Simulation summary

Sc4InN5 (I4/m) by DFT-PBE -> cell volume per atom 12 Å^3/atom
YIn2GaN4 (Cm) by DFT-PBE -> cell volume per atom 16 Å^3/atom
Pd4GeSi (P-6) by PET-OMAD-S (machine-learned potential) -> cell volume per atom 14 Å^3/atom
PdAs2 (I4/mmm) by PBE+D3(BJ) -> cell volume per atom 17 Å^3/atom; vs observed: PdAs2 (Pa-3): volume = 17.81 Å³/atom (diffraction)
In4GaSb2As3 (Cm) by PBEsol+D3(BJ) -> cell volume per atom 29 Å^3/atom
CdHgSTe (P3m1) by DFT-PBEsol -> cell volume per atom 29 Å^3/atom
Ti2Pt2AlAs (Pmn21) by DFT-PBEsol -> cell volume per atom 15 Å^3/atom
zinc-blende AlP (F-43m) by DFT (r2SCAN) -> cell volume per atom 21 Å^3/atom